At the r2SCAN level, Cd3HgTl4Cl4 (I-42m) shows a volume per atom of 29.7 Å^3/atom. At the GFN1-xTB (tight binding) level, wurtzite BP (under uniaxial strain of +3% in the [11-20] direction) shows a volume per atom of 12.2 Å^3/atom. As measured, unstrained BP (F-43m) has a volume of 11.68 Å³/atom (diffraction). At the SCAN+rVV10 level, SbS2 (C2/m) ((001) biaxial strain, ε = -0.5%) shows a volume per atom of 23.1 Å^3/atom. At the PBEsol level, ordered In0.25Al0.75Sb (P-43m) (under an applied pressure of 3 GPa) shows a volume per atom of 29.0 Å^3/atom. According to PBEsol, ordered AlAs0.25Sb0.75 (P-4m2) has a volume per atom of 27.6 Å^3/atom. According to PBEsol, In3GaAl2Sb6 (Pmm2) has a volume per atom of 31.7 Å^3/atom. At the r2SCAN level, Hf3ZrC2N2 (P4mm) shows a volume per atom of 12.2 Å^3/atom. According to r2SCAN, ordered MgS0.25Se0.75 (Pm-3m) (under uniaxial strain of +0.8% in the [110] direction) has a volume per atom of 19.8 Å^3/atom.